* carbon dioxide [P42/mnm, #136], at 4 GPa: HSE06+D3 (remark: doubtful: two programs disagree under rVV10) theoretical E_g (direct) 9.254 eV
* post-perovskite magnesium metagermanate, +2.25% [010] uniaxial strain: rigid-ion Morse (force field) average volume per atom 9.5 Å3/atom; vs experiment: unstrained MgGeO3 (C2/c): volume = 10.88 Å³/atom (293 K, diffraction)